Simulation summary

r²SCAN+rVV10 run on trigonal GaTeI (P3m1) finished: crystal density = 5.16 g/cm3, ΔE vs. competing phases = 19 meV/atom, E_coh per atom = 2.80 eV atom⁻¹; vs experiment: GaTeI (phase not stated): density = 4.75 g/cm³
PBEsol, Reuss's bound at 300 K run on cubic KB6 (Pm-3m) finished: B_R (300 K, PBEsol) = 132 GPa
a learned potential, quasi-harmonic to first order, on a structure that the potential relaxed and DFT didn't run on cubic Y4Sb3 (I-43d) finished: α_c (300 K, MLIP) = 11.2 ppm/°C
r²SCAN+rVV10 run on monoclinic AgWO3(OH)·H2O (P2_1), gap: HSE06, wavelength: 589, thickness: 500 finished: computed E_P at the smallest direct gap = 0.00 eV
HSE06 run on rhombohedral Rb2NaAu3Sb2 (R-3m) finished: computed smallest valence-to-conduction band separation at the same k-point = 1.45 eV
r2SCAN run on tetragonal Li4Pd3Bi3 (I-4m2) finished: crystal density = 8.25 g/cm3, ΔE vs. competing phases = 23 meV/atom, E_coh per atom = 3.02 eV atom⁻¹, D(E_F) = 0.40 per eV per atom
r2SCAN run on Pb2BrCl3 (Pn-3m) finished: optical dielectric constant = 4.51
r2SCAN run on orthorhombic Gd2UO6 (Immm) finished: crystal density = 9.29 g/cm3, ΔE vs. competing phases = -59 meV/atom, E_coh per atom = 7.07 eV atom⁻¹
r²SCAN+rVV10 run on Ca2Cu2I (P-6m2) finished: V/N = 25.3 A^3/atom
r2SCAN run on tetragonal Ti2Sn (I4/mmm) finished: crystal density = 6.18 g/cm3, E_coh per atom = 4.54 eV atom⁻¹, D(E_F) = 0.699 per eV per atom
r2SCAN run on hexagonal Pt2InSb (P-6m2) finished: intrinsic (phonon-limited) resistivity along the easy transport direction at room temperature = 7.67 μΩ·cm
r²SCAN+rVV10 run on Sn3O4 (C2/m) finished: net magnetization = 0.00 Bohr magnetons per atom
HSE06 run on LiZnNbO4 (P4122) finished: computed smallest valence-to-conduction band separation at the same k-point = 4.73 eV
r2SCAN run on monoclinic ThSn2O6 (C2/m) finished: crystal density = 7.21 g/cm3, E_coh per atom = 5.84 eV atom⁻¹
phonons alone in r²SCAN, at 300 K run on tetragonal TiSiTe (P4/nmm) finished: electron MFP at room temperature from r²SCAN = 14.1 nm
r2SCAN run on NaLi3SiO4 (I4/m) finished: net magnetization = 0.00 Bohr magnetons per atom
r²SCAN+rVV10 run on rock salt LiCl (remark: without LO-TO splitting) finished: highest-frequency Γ mode without LO–TO splitting = 208 cm-1; vs experiment: LiCl (Fm-3m): highest zone-centre phonon = 201 cm⁻¹ (film, far-infrared transmission)
r2SCAN run on ZrGeSb (P4/nmm) finished: intrinsic (phonon-limited) resistivity along the easy transport direction at room temperature = 16.93 μΩ·cm, ratio of the resistivity along the least conductive direction to that along the most conductive = 4.43, phonon-limited resistivity at 77 K from the Ziman formula (r2SCAN) = 3.39 μΩ·cm, r2SCAN phonon-limited TCR at room temperature = 0.36 % per K, Drude relaxation time at room temperature (r2SCAN) = 10.8 fs, plasma energy ħω_p (r2SCAN) = 4.45 eV
r²SCAN+rVV10 run on tetragonal CsAuCl3 (I4/mcm), spin-restricted finished: V/N = 28.7 A^3/atom; vs experiment: CsAuCl3 (Fm-3m): volume = 28.61 Å³/atom (diffraction)
PBEsol run on SrCaZr2O6 (P42mc) finished: low-frequency dielectric constant = 42.6
PBEsol run on WRePt (P-6m2) finished: net magnetization = 0.00 Bohr magnetons per atom
rev-vdW-DF2 run on orthorhombic PbS (Cmcm) finished: E_f = -0.56 eV atom⁻¹; vs experiment: PbS (Fm-3m): formation enthalpy = -100 kJ/mol (298 K)
r2SCAN run on BaIn2 (Imma) finished: V/N = 32.6 A^3/atom
r2SCAN run on cubic PbClF (F-43m) (remark: without LO-TO splitting) finished: highest-frequency Γ mode without LO–TO splitting = 201 cm-1